Simulation summary

| formula | space group | case | method | remark | result | measured |
|---|---|---|---|---|---|---|
| Ca2AlTaO6 | P21/c | - | HSE06+D3 | of the electrons alone, at long wavelengths | refractive index 1.95; Δn 0.0124 | - |
| CdCl2 | R-3m, rhombohedral | - | vdW-DF-cx | - | E_f -1.23 eV/atom | formation enthalpy = -391.5 kJ/mol (C19, 298.15 K) |
| GaTi2 | P63/mmc, hexagonal | - | PBE+D3 | - | a 4.465 Å; c-axis length 5.374 Å | a = 4.514 Å (B8_2 (Ni2In type)) |
| TiP-type MoC | - | - | DFT (LDA) | - | a 2.963 Å; c-axis length 10.618 Å | a = 2.932, c = 10.97 Å (γ', TiP type, probably stabilised by oxygen or other impurities) |
| Ga2Na2GeS6 | Fdd2, orthorhombic | structure from r2SCAN relaxation | B3LYP | - | computed band gap 4.11 eV | band gap = 3.29 eV (orthorhombic) |
| Li2MoO3(TeO3) | P21/c | - | DFT-PBE | - | volume 12.7 Å³/atom | volume = 12.17 Å³/atom (293 K, diffraction) |
| Pt2Si | I4/mmm, tetragonal | - | r2SCAN-L | - | E_f -0.64 eV/atom | formation enthalpy = -190 kJ/mol (298.15 K, calorimetry) |
| rock-salt LaSe | Fm-3m | - | revPBE | - | volume 29.0 Å³/atom | volume = 27.82 Å³/atom (diffraction) |